Calculated properties

At the LDA level, AlBN2 [C2/m, #12] (remark: doubtful: it includes the strain energy of another functional's geometry) shows a ΔH_f of -1.12 eV/atom.
According to PBEsol, Sr3CoZnO6 [R-3c, #167] (FM ordering) has a V/N of 12.6 Å^3/atom. In experiments on Sr3CoZnO6 (R-3c), the volume is 13.04 Å³/atom (295 K, diffraction).
According to PET-MAD-S 1.6+D3(BJ) (machine-learned potential), HfSn2S4Se2 [C2/m, #12] has a Voigt–Reuss–Hill shear modulus of 18.08 GPa, a Young's modulus (Voigt–Reuss–Hill average) of 45.69 GPa and a ν_H of 0.263.
At the PBEsol level, Mn2Fe2Pd3 [Imm2, #44] ([100], [010] shear strain component = +2.25%) (remark: doubtful) shows a mean nearest-neighbor separation of 2.489 Å, a shortest center-to-vertex distance in the Mn coordination polyhedron of 2.373 Å and a first-shell Mn bond distance (max.) of 2.977 Å.
At the MACE-MPA-0 (machine-learned potential) level, Sc3S4 [I-43d, #220] shows a Voigt–Reuss–Hill shear modulus of 24.60 GPa, a Young's modulus (Voigt–Reuss–Hill average) of 67.23 GPa, a stiffness matrix element C11 of 148.1 GPa, a stiffness matrix element C12 of 51.79 GPa, a stiffness matrix element C44 of 15.14 GPa and a ν_H of 0.366.
According to HSE06+BSE, tetragonal CHN (at a pressure of 4 GPa) has an E_b (lowest direct exciton) of 2.804 eV, a lowest bright exciton energy of 6.004 eV and a n(589 nm) with excitonic effects of 1.769.
At the r²SCAN level, TiCuAgF8 [P3m1] (at 4 GPa) (remark: doubtful) shows a magnetic moment per atom of 0.09 μ_B/atom.
According to PBEsol, Ag2POF5 [Imm2, #44] has an average ε_∞ of 2.422 and a long-wavelength refractive index n_∞ averaged over polarisation directions of 1.556.
According to PBEsol, RuRhPtAl [F-43m, #216] has a DOS within ~0.2 eV of E_F of 1.433 states/eV per atom and an average electron speed at the Fermi level of 2.127 10⁵ m/s.
At the PBEsol+DMFT level, VFe2Ni3 [P4/mmm, #123] shows a computed band gap E_g of 0.00 eV.
According to mTASK, Au3NbS3Se [R3m, #160] has a computed minimum vertical band gap of 1.939 eV.
At the r²SCAN level, NaBiS2 [Cm, #8] shows a conduction-band effective mass of 0.65 m_e.
According to PET-OMAD-S (machine-learned potential), TaNbN [Cm] has a Voigt–Reuss–Hill shear modulus of 114.8 GPa, a Young's modulus (Voigt–Reuss–Hill average) of 298.5 GPa, a ν_H of 0.300, a polycrystalline longitudinal elastic wave velocity v_l of 5.758 km s⁻¹, a transverse sound velocity v_t of the polycrystalline aggregate of 3.079 km s⁻¹ and a Debye temperature from elastic constants of 433.8 K.
According to GW (G0W0 from r2SCAN), Mg3PbZn2S6 [P1, #1] (cell parameters taken from Mg3HgZn2S6) has a computed minimum vertical band gap of 3.276 eV.
At the HLE17 level, Pt5Cu [Cmmm, #65] shows a computed band gap E_g of 0.00 eV.
According to DSH, RbHg2AlTe4 [I222, #23] has a computed minimum vertical band gap of 2.239 eV.
At the MACE-MPA-0 (machine-learned potential) level, HfScIr2 [Fm-3m, #225] shows a V/N of 17.3 Å^3/atom.
According to rev-vdW-DF2, CN2OSe2 [P2_12_12_1, #19] has a strong-absorption onset (α = 10 μm⁻¹) of 1.658 eV, a reflectivity at 589 nm of 34.72 %, a real part of the complex refractive index at 589 nm of 2.196, an extinction coefficient k at 589 nm of 1.800, a real part of the complex refractive index at 193 nm of 1.901 and an extinction coefficient k at 193 nm of 0.890.
According to PET-OMAD-S (machine-learned potential), AgPbSeF [P4/nmm, #129] (-1% (001) biaxial strain) has a strain energy of 1.079 meV per atom and a direction-averaged in-plane stress σ_ip (positive for tension) of -0.889 GPa.
At the HSE06 level, Ag8Al3Ga3 [Pm, #6] (ordered Pm structure with 67% unlike-atom pairs) shows a DOS within ~0.4 eV of E_F of 0.245 states/eV per atom.
At the optB86b-vdW level, Au3In [I4/mmm, #139] shows a ΔH_f of -0.12 eV/atom.
At the HSE06+D3(BJ) level, AsS2 [P2_1, #4] (remark: doubtful: it includes the strain energy of another functional's geometry) shows a ΔH_f of -0.18 eV/atom.
According to r²SCAN, Au3Al [I4/mmm, #139] has a DOS within ~0.2 eV of E_F of 0.296 states/eV per atom and an average electron speed at the Fermi level of 10.46 10⁵ m/s.
According to SevenNet-0 (machine-learned potential), Ru2PtNiN [P4/mmm, #123] (at a pressure of 10 GPa) has a stiffness matrix element C11 of 502.4 GPa, a stiffness matrix element C12 of 304.3 GPa, a stiffness matrix element C13 of 216.1 GPa, a stiffness matrix element C33 of 380.6 GPa and a stiffness matrix element C44 of 2.13 GPa.
According to MACE-MPA-0 (machine-learned potential), HfAuAg [I4mm] has a V/N of 18.6 Å^3/atom.
According to LMBJ, wurtzite GaP [P6_3mc, #186] ([1-100], [11-20] shear strain component = +1.12%) has a hole eff. mass (directional harmonic avg.) of 0.368 m_e. When unstrained GaP (F-43m) is measured, the hole mass is 0.5 m_e (298 K).
At the PBEsol level, MoCo4Pt [F-43m, #216] shows a DOS within ~0.2 eV of E_F of 1.536 states/eV per atom, a spin polarization P close to the Fermi level of -56.88 %, a Voigt–Reuss–Hill shear modulus of 128.3 GPa, a Young's modulus (Voigt–Reuss–Hill average) of 329.8 GPa, a stiffness matrix element C11 of 423.2 GPa and a stiffness matrix element C12 of 173.2 GPa.
At the r²SCAN level, HfZrTi2O8 [Cm, #8] (-2.4% (001) biaxial strain) shows a first-shell Zr bond distance (max.) of 2.153 Å and a strain along the (001) plane normal of 2.674 %.
At the LDA level, CoIn [Pm-3m, #221] shows a V/N of 14.2 Å^3/atom.
According to r²SCAN, LaPd4Zn [P-6m2] has a V/N of 18.3 Å^3/atom.
At the LDA level, cubic PuAl3 (remark: not the ground state) shows a V/N of 18.3 Å^3/atom.
According to HSE06, Al2SnGeO7 [Cm, #8] has a V/N of 11.5 Å^3/atom.